Computed values

Co6MoPt (P4/mmm) | LDA | computed energy band gap: 0.00 eV
AlMgPt2 (P4/mmm) | GGA-PBEsol | computed energy band gap: 0.00 eV
B5CSm (P4mm), ε_biax = +1% in the (001) plane | PBEsol+SOC | computed energy band gap: 0.00 eV
Pr3Sn (Pm-3m) | GGA-PBEsol | computed energy band gap: 0.00 eV
Ba2BiO6P (Fm-3m) | LDA (VWN) | computed energy band gap: 2.64 eV
infinite-layer CuO2Sr | v2-sregTM | computed energy band gap: 0.00 eV; vs experiment: CuO2Sr (Cmcm): band gap 1.42 eV (single crystal, 300 K, polarized absorption)
KBiSTe (R3m) | HSE06 | computed energy band gap: 2.03 eV
Mg2SnTe4 (I-42m) | evGW0@r²SCAN | computed energy band gap: 2.36 eV
AgHgIS (Pmma), ε_biax = +2.4% in the (001) plane | HSE06 | computed energy band gap: 2.38 eV
GeO10SnZr3 (R3m) | r²SCAN | computed energy band gap: 2.12 eV
stibivanite (Sb2VO5) (C2/c), no spin | HSE06 | computed energy band gap: 0.00 eV
hexagonal niobium diboride | HSE06 | computed energy band gap: 0.00 eV; vs experiment: band gap 0 eV (a metal, no gap)
titanium monosulfide (TiS) (P-6m2), under 4 GPa pressure | GW (G0W0@PBE) | computed energy band gap: 0.00 eV
SeTeZr (C2/m), +0.8% [010] uniaxial strain | HSE06+D3(BJ) (remark: doubtful) | computed energy band gap: 0.29 eV
Co2Fe2Pd3 (R3m) | HSEsol | computed energy band gap: 0.00 eV
La4O8Pd (Cmmm) | PBE0 | computed energy band gap: 3.50 eV
MoNb6Ru (I4/mmm) | r²SCAN | computed energy band gap: 0.00 eV
Ag2CaGe2 (I4/mmm), ε_biax = +1.5% in the (001) plane | LDA | computed energy band gap: 0.00 eV
calcium ferrite-type CaAl2O4 (Pnma), under 16 GPa pressure | LC-ωPBE | computed energy band gap: 12.71 eV
Mo4S3SeTe4 (P3m1), +3% (0001) biaxial strain, out-of-plane dimension fixed | r²SCAN+rVV10 | computed energy band gap: 0.00 eV
Ag2AsF5O (Imm2), ε_biax = +1% in the (001) plane | HSE06 | computed energy band gap: 3.31 eV
Br2Ca3ClP (P4/mmm), fixed Ca3AsClBr2 cell | HSE06 | computed energy band gap: 2.67 eV
magnesium thioaluminate (MgAl2S4) (R-3m) | r²SCAN+rVV10 | computed energy band gap: 2.44 eV; vs experiment: MgAl2S4 (Pnma): optical gap 4.33 eV (at 13 K, by optical absorption, on a single crystal)
CuSi2 (Fm-3m) | HSE06 | computed energy band gap: 0.00 eV